CdMn4S5 (R-3m), +0.75% biaxial strain in the (0001) plane | PBEsol | volume 16.2 Å³ per atom
Ge2SSe (Pmn21), -3% biaxial strain in the (010) plane | rev-vdW-DF2 | volume 21.2 Å³ per atom
CoNiSi4 (R-3m) | PET-OMat-S (machine-learned potential) | volume 13.0 Å³ per atom
L12 PdAu3 (Pm-3m) | PBE | volume 17.2 Å³ per atom
MnSe (R-3m) | SevenNet-0 (machine-learned potential) | volume 20.0 Å³ per atom [expt.: MnSe (P63mc): volume = 24.70 Å³/atom (diffraction)]
post-perovskite CaPtO3 | PBEsol | volume 11.3 Å³ per atom [expt.: volume = 11.40 Å³/atom (diffraction)]
Cd2Zn3SeTe4 (R3m) | PBEsol | volume 29.2 Å³ per atom
rock-salt ZrN (Fm-3m) | LDA | volume 11.6 Å³ per atom [expt.: volume = 11.99 Å³/atom (diffraction)]